First-principles data

Crystal & Symmetry & Case & Functional & Remark & Result & experimental value \\
\hline
Ag3 Sb1 & Pmmn & (021)-oriented surface & r2SCAN & - & surface energy γ 0.61 J m-2 & - \\
Ge1 La2 Pd2 & C2/c & (100)-oriented surface & r2SCAN & - & surface energy γ 1.04 J m-2 & - \\
S3 Sc4 & Cmmm & - & r2SCAN & - & surface energy γ of the lowest-energy face in its most stable termination 0.72 J m-2; WF of the most easily formed facet in its most stable termination 2.86 eV & - \\
face-centered cubic platinum & - & treated as non-magnetic & r2SCAN & - & ΔH$_{f}$ 0.00 eV per atom & - \\
Mg2 P2 Zn1 & P3m1 & - & the study of doping limits (r²SCAN, against HSE06's band edges) & - & n-type pinning energy below the CBM 0.35 eV; p-type pinning energy relative to the VBM -0.04 eV & - \\
Hf1 O48 Sc7 W12 & P1 & - & r2SCAN & - & net magnetization 0.01 Bohr magnetons per atom & - \\
Bi8 Ca8 Se32 Y7 Zr1 & C2/m & - & r2SCAN & - & net magnetization 0.00 Bohr magnetons per atom & - \\
Bi3 Rh2 & P6$_{3}$/mmc & - & r2SCAN & - & net magnetization 0.00 Bohr magnetons per atom & - \\
rock-salt RbI & Fm-3m & - & HSE06 & - & computed minimum vertical gap between the valence and conduction bands 4.91 eV; computed band gap with SOC 4.57 eV & band gap 6.1 eV (rocksalt), band gap 6.1 eV (rocksalt) \\
Rb2Ti4O9 & C2/m & - & r²SCAN+U & - & ρ 4.00 g/cm3; energy relative to competing phases -7 meV atom⁻¹ & - \\
Al1 N1 O1 Zn1 & Pmc2$_{1}$ & - & DD-RSH-CAM with spin-orbit coupling & - & computed band gap 4.47 eV & - \\
Ag2CdSiSeS3 & Pmn21 & (100) surface, slab: large & the study of adsorption in HSE06+D4 (starting from r²SCAN's structures) & at this coverage & HSE06+D4 adsorption energy of hydrogen 0.83 eV & - \\
In1 La1 O1 & P4/nmm & - & r2SCAN & - & ΔH$_{f}$ -2.29 eV per atom & - \\
Be4 Mg1 Pt1 & F$\bar{4}$3m & - & r2SCAN & - & net magnetization 0.00 Bohr magnetons per atom & - \\
Sc3Bi2Te & Cmcm & - & r²SCAN+rVV10 & - & mean atomic volume 26.7 Å^3/atom & - \\
O23 Pb8 Ti8 & Pm & - & r²SCAN+U & - & ρ 7.68 g/cm3; energy relative to competing phases 69 meV atom⁻¹ & - \\